SrBiBS4 (space group C2/m), (100) plane strained biaxially by +2.4%, remaining dimensions unchanged by r2SCAN -> lowest optical phonon frequency at Γ (imaginary shown as negative) -27.88 1/cm, mean clamped-ion dielectric constant 5.747, directionally averaged long-wavelength refractive index 2.397
PtSn2S5Se (space group P3m1) by MACE-MPA-0+D3(BJ) (machine-learned potential) -> mean atomic volume 21.7 Å³/atom
MgCd2F6 (space group P-31m) by r2SCAN -> lowest optical phonon frequency at Γ (imaginary shown as negative) -29.38 1/cm, mean clamped-ion dielectric constant 2.345, directionally averaged long-wavelength refractive index 1.531, signed birefringence (nε − nω) -0.056
SrS2 (space group I4/mcm) by PBEsol -> theoretical minimum vertical band gap 1.821 eV
RhSn2 (space group Fm-3m) by HSE06 -> electronic density of states near the Fermi level (within about 0.2 eV) 0.316 states/eV per atom, average electron speed at the Fermi level 9.899 10⁵ m/s, Hill shear modulus 34.10 GPa, polycrystalline Young's modulus (Hill) 93.30 GPa, C11 168.6 GPa, C12 92.70 GPa
YPdCu4 (space group R3m), with the lattice vectors of YPdAu4 by r2SCAN -> lowest optical phonon frequency at Γ (imaginary shown as negative) -43.83 1/cm
Mg3Zn3GeO8 (space group C2/m) by LDA (remark: doubtful: it includes the strain energy of another functional's geometry) -> E_f -2.34 eV per atom
YNbO4 (space group P2/c) by DSH -> theoretical electronic band gap 5.93 eV [lab value: YNbO4 (C2/c): band gap 4.1 eV (powder, absorption edge and luminescence excitation)]
VMnIrPt (space group Pmmm) by MACE-MPA-0 (machine-learned potential) -> incompressibility 220 GPa
La2ZnPtO6 (space group R-3) by GW (G0W0 from HSE06) -> theoretical minimum vertical band gap 4.107 eV
SrThF6 (space group R-3) by PET-MAD-S 1.6 (machine-learned potential) (remark: without LO-TO splitting) -> highest optical phonon frequency at Γ 587 1/cm
LaLiZn2Al (space group Imm2) by OFR2 (remark: doubtful: it includes the strain energy of another functional's geometry) -> E_f -0.25 eV per atom